Task: estimate the r2SCAN result for VMoO5 (Cm).
Answer: electronic DOS in a window of about ±0.2 eV centered on the Fermi energy 0.172 states/eV per atom

Task: estimate the HSE06 result for the (11-20) surface of MgSc4AgZn2 (R-3m) (4.8 Å film).
Answer: calculated energy gap 0.0 eV

Task: estimate the r2SCAN result for Mn substituting for Co (site 1 of 7) in Ru3Rh4Co7 (P3m1) (14.3% Mn).
Answer: electronic DOS in a window of about ±0.4 eV centered on the Fermi energy 1.050 states/eV per atom, spin polarisation near the Fermi level -5.41 %, total magnetic moment per cell 13.56 μ_B and highest spin moment of any atom 3.093 μ_B

Task: estimate the PET-OMAD-S (machine-learned potential) result for the neutral scandium vacancy (V_Sc) (next to 2 C and 1 N) in Sc4CNSe2 (P2/m) (32-atom supercell, referenced to the pure elements).
Answer: E_form 4.3 eV

Q: What does r2SCAN give for a neutral Ir vacancy in Fe6IrGa (R-3m) (32-atom cell, from the pure elements)?
A: The E_form is 2.6 eV.

Task: estimate the PBEsol result for Ta8W (I4/mmm).
Answer: elastic stiffness c33 323.6 GPa, elastic stiffness c44 79.85 GPa, Hill-averaged Poisson ratio 0.338, longitudinal acoustic velocity (polycrystalline average) 4.326 km/s, transverse elastic wave velocity in the polycrystal 2.138 km/s and Debye temperature from elastic wave velocities 275.7 K

Q: What does HSE06 give for TaNb6Mo2 (C2/m)?
A: The calculated energy gap is 0.0 eV.

Task: estimate the PBEsol result for Fr2GeP2 (Ibam).
Answer: incompressibility 19 GPa

Task: estimate the r2SCAN result for a hafnium-on-zirconium substitution (Hf_Zr) in Zr2AuGe2 (P4/mbm) (1 out of 12).
Answer: substitution energy 0.4 eV

Task: estimate the vdW-DF-cx result for a (110) slab of Ti3WRu2 (about 9 Å thick, with platinum in place of the outermost ruthenium).
Answer: electronic DOS in a window of about ±0.2 eV centered on the Fermi energy 0.996 states/eV per atom

Q: What does SevenNet-0 (machine-learned potential) give for Ba6O5F (C2/m)?
A: The lowest optical-branch frequency at the BZ center (negative for an imaginary mode) is 56.63 cm^-1.

Task: estimate the r2SCAN result for ScZnIn (P-62m).
Answer: a-axis length 7.607 Å, length of lattice vector c 3.537 Å, crystal density 6.328 g/cm3, average nearest-neighbor distance ⟨dNN⟩ 2.805 Å and minimum atomic pair distance r_min 2.754 Å

Task: estimate the r2SCAN50 result for a neutral H vacancy (5-fold site) in CsKPdH2 (I4mm) (25-atom cell).
Answer: calculated largest gap near EF 2.842 eV, calculated energy gap between occupied and unoccupied states 2.842 eV, total magnetic moment per cell 1 μ_B and highest spin moment of any atom 0.183 μ_B

Q: What does LDA give for a cadmium-on-gallium substitution (Cd_Ga) in orthorhombic Ga2Se3 (1 out of 18)?
A: The substitution energy is 0.6 eV.

Q: What does HISS give for a (100) slab of Au6In2Sn (C2/m) (8.7 Å thick)?
A: The calculated energy gap is 0.0 eV.

Q: What does GAM give for Au substituting for Mg in MgZn3Si2O8 (Imm2) (1 in 4)?
A: The total magnetic moment per cell is 1 μ_B and the highest spin moment of any atom is 0.332 μ_B.

Task: estimate the r2SCAN+D3(BJ)-ATM result for the (010) surface of ZrTiTe3 (P21/m) (3.8 Å film).
Answer: γ_surf 0.6 J/m2

Q: What does PBEsol+DMFT give for MnGa2Se4 (I-4)?
A: The largest local d moment surviving at long times in the paramagnet is 4.794 μ_B and the max. instantaneous d moment is 4.816 μ_B.

Task: estimate the r2SCAN result for a (001) slab of TiO2 (thickness ≈ 7 Å).
Answer: CBM depth below vacuum 4.1 eV

Task: estimate the PBEsol result for a copper-on-nickel substitution (Cu_Ni) in ScNi2Al (Fm-3m) (1 out of 16).
Answer: substitution energy 0.5 eV

Task: estimate the PET-OMat-S (machine-learned potential) result for a neutral chromium antisite on the copper site (Cr_Cu) in CrPt6Cu (Fm-3m) (32-atom supercell, referenced to the pure elements).
Answer: E_form -0.7 eV

Task: estimate the PBEsol result for RbCuTe3 (C2/c).
Answer: electronic DOS in a window of about ±0.4 eV centered on the Fermi energy 0.384 states/eV per atom

Task: estimate the r2SCAN result for Bi substituting for Si in Cu2ZnSiS4 (Pc) (1 in 4).
Answer: total magnetic moment per cell 1 μ_B and highest spin moment of any atom 0.120 μ_B

Q: What does LDA give for La8Pt4Pd12Al15Ni (I-4m2)?
A: The electronic DOS in a window of about ±0.4 eV centered on the Fermi energy is 0.731 states/eV per atom.

Q: What does r2SCAN give for a (11-20) slab of ordered GeSe0.5Te0.5 (R3m) (8.2 Å thick)?
A: The γ_surf is 0.3 J/m2.

Q: What does r2SCAN+rVV10 give for Se substituting for O (site 1 of 14) in La2Si2O7 (P1) (1 in 28) (remark: doubtful: it includes the strain energy of another functional's geometry)?
A: The substitution energy is 4.4 eV.

Task: estimate the r2SCAN result for Sr substituting for Cd in chalcopyrite CdSiAs2 (I-42d) (1 in 8).
Answer: substitution energy -0.7 eV

Q: What does HLE17 give for Al substituting for Si in CuSiO3 (Pmma) (25% Al) (remark: not the ground state)?
A: The total magnetic moment per cell is 3.007 μ_B and the highest spin moment of any atom is 0.486 μ_B.

Q: What does GFN1-xTB (tight binding) give for B5N4P (I-4)?
A: The calculated largest gap near EF is 5.897 eV and the calculated energy gap between occupied and unoccupied states is 5.897 eV.

Task: estimate the LDA result for a neutral Ga vacancy in InGaAl4Sb6 (Pm) (48-atom cell).
Answer: calculated largest gap near EF 0.483 eV and calculated energy gap between occupied and unoccupied states 0.000 eV

Experimentally, ZrGeO4 (I41/a) has a highest zone-centre phonon of 802 cm⁻¹ (powder, Raman spectroscopy).
Task: estimate the SevenNet-l3i5+D3(BJ) (machine-learned potential) result for ZrGeO4 (I4_1/amd) (remark: without LO-TO splitting).
Answer: highest-frequency Γ mode without LO–TO splitting 862 cm^-1

Task: estimate the HSE06 result for a zinc-on-aluminum substitution (Zn_Al) (site 1 of 2) in RuNiCu2Al4 (Amm2) (1 out of 16) (remark: doubtful: it includes the strain energy of another functional's geometry).
Answer: substitution energy 0.6 eV